formula, space group, case, method, result, experiment
Al4Ag3, "I4/mmm, #139", "boron atom occupying an aluminum lattice site (next to 4 Ag and 8 Al), 1 in 20", r²SCAN, N(E) within ~0.4 eV of E_F 0.316 states/eV per atom, -
NiTiSi2, "P4/mmm, #123", -, PBE, N(E) within ~0.4 eV of E_F 0.527 states/eV per atom, -
Ru3LaB2, "P6/mmm, #191", "yttrium atom occupying a lanthanum lattice site, 25% Y", LDA, N(E) within ~0.4 eV of E_F 0.724 states/eV per atom, -
Ti3ZrSi8, "Cm, #8", "neutral silicon vacancy (site 4 of 6), 24-atom cell", PBEsol, N(E) within ~0.4 eV of E_F 0.337 states/eV per atom, -
NbTaN, "P31m, #157", "antimony atom occupying a tantalum lattice site, 11.1% Sb", LAK, N(E) within ~0.4 eV of E_F 0.362 states/eV per atom, -
MoWGeSi3, "P4mm, #99", "niobium atom occupying a molybdenum lattice site, 1 in 4", PBE+rVV10L, N(E) within ~0.4 eV of E_F 0.201 states/eV per atom, -
Pt8Ti, "I4/mmm, #139", "neutral platinum vacancy (next to 11 Pt and 1 Ti), 27-atom cell", PBE, N(E) within ~0.4 eV of E_F 0.864 states/eV per atom, -
alpha-WB, I41/amd, "(110) surface, 4.4 Å film", PBE, N(E) within ~0.4 eV of E_F 0.424 states/eV per atom, -
NiAs-type chromium antimonide (11-20), "P63/mmc, #194", 4.0 Å film, PBEsol, N(E) within ~0.4 eV of E_F 0.508 states/eV per atom; spin polarization near E_F 59.04 %; largest local magnetic moment (spin contribution) 3.292 Bohr magnetons, -
NiCoSi4, "Pmmn, #59", "neutral cobalt self-interstitial, 24-atom cell", PBE, N(E) within ~0.4 eV of E_F 0.230 states/eV per atom, -
Sn2PbAu2Mg, "R3m, #160", "germanium atom occupying a tin lattice site (3-fold site), 12.5% Ge", PBE, N(E) within ~0.4 eV of E_F 0.384 states/eV per atom, -
MoWTe4, "Pmn21, #31", -, r2SCAN+rVV10, N(E) within ~0.4 eV of E_F 0.256 states/eV per atom, -
NbTa2Si6, "C222, #21", -, PBE, N(E) within ~0.4 eV of E_F 0.315 states/eV per atom, -
tetragonal germanium arsenide, -, "neutral germanium self-interstitial, 32-atom cell", TPSS, N(E) within ~0.4 eV of E_F 0.299 states/eV per atom, -
TiHfCN, R-3m, "neutral C interstitial, 32-atom cell", PBE, N(E) within ~0.4 eV of E_F 0.310 states/eV per atom, -
ZnSiSb2, "R3m, #160", "neutral fluorine in an interstitial position, 28-atom cell", r²SCAN, N(E) within ~0.4 eV of E_F 0.175 states/eV per atom, -
SnAgLiSbAs, "Pmm2, #25", -, WC, N(E) within ~0.4 eV of E_F 0.218 states/eV per atom, -
WNbSe4, "P-6m2, #187", -, rVV10, N(E) within ~0.4 eV of E_F 0.418 states/eV per atom, -
Hf3ZrN4, Pm-3m, -, r2SCAN+rVV10, N(E) within ~0.4 eV of E_F 0.299 states/eV per atom, -
beta-LiAl, Fd-3m, "neutral Al vacancy, 32-atom cell", PBEsol, N(E) within ~0.4 eV of E_F 0.191 states/eV per atom, -
Au3Be4Mg, "R3, #146", "neutral magnesium antisite on the gold site, 32-atom cell", r²SCAN, N(E) within ~0.4 eV of E_F 0.214 states/eV per atom, -
MoN, P63/mmc, "O substituting for N, 25% O", PBEsol, N(E) within ~0.4 eV of E_F 0.590 states/eV per atom, -
GeSi9C2, "Cm, #8", "indium atom occupying a silicon lattice site (site 4 of 9), 1 in 18", r2SCAN+SOC, N(E) within ~0.4 eV of E_F 0.165 states/eV per atom, -
dihafnium sulfide, "P63/mmc, #194", -, PBE, N(E) within ~0.4 eV of E_F 0.428 states/eV per atom, -
WHf4C5, "R-3m, #166", "neutral hafnium vacancy (site 2 of 2), 30-atom cell", r²SCAN, N(E) within ~0.4 eV of E_F 0.355 states/eV per atom, -
Pt2MoW, "Pmm2, #25", "chromium atom occupying a molybdenum lattice site, 1 in 8", r²SCAN, N(E) within ~0.4 eV of E_F 0.604 states/eV per atom, -
La2GeSi, "Amm2, #38", "neutral lanthanum vacancy (15-fold site), 32-atom cell", PBE, N(E) within ~0.4 eV of E_F 0.800 states/eV per atom, -
BaSi2, P6/mmm, -, PBEsol, N(E) within ~0.4 eV of E_F 0.522 states/eV per atom, -
manganese aluminum boride MAB phase, -, -, vdW-DF-cx, N(E) within ~0.4 eV of E_F 0.584 states/eV per atom; spin polarization near E_F 15.61 %; largest local magnetic moment (spin contribution) 0.349 Bohr magnetons, "ordered moment = 0.71 μB (for Mn, at 1.6 K, by neutron diffraction)"
Ti4CN3, "R-3m, #166", "oxygen atom occupying a nitrogen lattice site (site 2 of 2), 8.33% O", LDA, N(E) within ~0.4 eV of E_F 0.356 states/eV per atom, -
ZrHfN2, "P-6m2, #187", "neutral nitrogen vacancy, 36-atom cell", r²SCAN, N(E) within ~0.4 eV of E_F 0.266 states/eV per atom, -
inverse perovskite AlSc3C, -, "neutral carbon antisite on the aluminum site, 40-atom cell", LAK, N(E) within ~0.4 eV of E_F 0.218 states/eV per atom, -